Calculated properties

crystal & space group & case & theory & V/N [A^3/atom] & expt. \\
\hline
WMoS$_2$Se$_2$ & P3m1, trigonal & at 0.5 GPa & PBE+D3(BJ) & 18.3 & - \\
rocksalt indium nitride & - & - & RPBE & 13.2 & InN (P63mc): volume 15.39 Å³/atom (diffraction) \\
BiSbTe$_3$ & P3m1, trigonal & +4.5% uniaxial strain along [11-20] & r2SCAN+D3(BJ) & 34.2 & - \\
Hf3Al5 & Pmmm & - & MACE-MPA-0 (machine-learned potential) & 17.9 & - \\
Zr$_2$Si$_3$C$_5$ & P3m1, trigonal & - & SCAN & 12.7 & - \\
Ta5VC6 & P-3m1 & - & GGA-PBE & 10.9 & - \\
tantalum digermanide (TaGe$_2$) & I4/mmm, tetragonal & at 9 GPa & GGA-PBEsol & 16.3 & TaGe2 (P6222) at ambient pressure: volume 15.79 Å³/atom (diffraction) \\
BAl$_3$As$_4$ & Amm2, orthorhombic & - & PET-MAD-S 1.6 (machine-learned potential) & 20.5 & - \\